Calculated properties

[PBE] delta-titanium hydride: volume = 7 Å³/atom [lab value: volume = 7.42 Å³/atom (diffraction)]
[PBEsol] SrCd2Sb2 (P-3m1) (remark: doubtful): density of states within about 0.2 eV of the Fermi level = 0.025 states/eV per atom
[r2SCAN] rhombohedral boron subphosphide (R-3m, No. 166) (remark: doubtful): hole mass (harmonic mean over directions) = 0.584 m_e
[PBEsol] rhombohedral AlVC2 (R-3m, No. 166): formation energy = 0.0 eV/atom